Simulation summary

Compound  Symmetry  System  Functional  Remark  Result  measured
As2Ga3P  P3m1, #156  -  GAM  -  volume 23.4 Å³ per atom  -
IrVZr  Imma, #74  -  DFT-PBEsol  -  energy of formation -0.68 eV per atom  -
I2KTl  R3m, #160  +1.5% uniaxial strain parallel to [11-20]  r2SCAN+SOC  -  energy relative to the unstrained cell 0.305 meV/atom; uniaxial stress, positive in tension 0.147 GPa  -
YScSbAsO8  I-4m2  -  hybrid DFT (HSE06)  -  calculated band gap 4.69 eV  -
Ge3Pd3TaTi2  Amm2, #38  -  DFT-PBEsol  -  bulk modulus 182 GPa  -
SrHfPd2  P4/mmm  -  DFT (r2SCAN)  -  lowest optical phonon at the zone centre (negative if imaginary) 61.61 cm⁻¹  -
Sc2AlN3  Immm  +3.6% uniaxial strain along [010], other dimensions held  SevenNet-l3i5 (machine-learned potential)  -  energy relative to the unstrained cell 12.38 meV/atom; uniaxial stress, positive in tension 9.785 GPa  -
Cd3Hg2S6Zn  P3m1, #156  -  DFT (r2SCAN)  -  mean electron mass 0.11 electron masses  -
ordered Sn0.25Ge0.25Si0.5O2  Cmmm, #65  -  DFT (r2SCAN)  without LO-TO splitting  top optical phonon 892 cm⁻¹  -
B8 MgO  -  -  rigid-ion Morse (force field)  -  volume 9.7 Å³ per atom  MgO (Fm-3m): volume 9.33 Å³/atom (diffraction)
Hf2IClBr4  Pm  -  rVV10  -  volume 31.0 Å³ per atom  -
Ba3PCl3  Pm-3m  -  GLLB-SC  -  hole mass (harmonic mean over directions) 0.462 m_e  -
CdY  R-3m, #166  -  WC  -  density of states within about 0.4 eV of the Fermi level 0.952 states/eV per atom  -
Ag3LiO2  Amm2, #38  -  r2SCAN+D3(BJ)-ATM  doubtful: the cell and its end members may not have kept one structure  energy of mixing from Li2O and Ag2O in the P42/mnm structure -30.72 meV/atom  -
AlInGa2As3Sb  Amm2  +4.5% biaxial strain in the (001) plane, other dimensions held  hybrid DFT (HSE06)  -  energy relative to the unstrained cell 43.16 meV/atom; mean in-plane stress, positive in tension 5.292 GPa  -
ordered LiInSe1.5Te0.5  C2, #5  keeping the Li2Ga2Se3Te lattice  DFT-PBEsol  -  static permittivity 9.6  -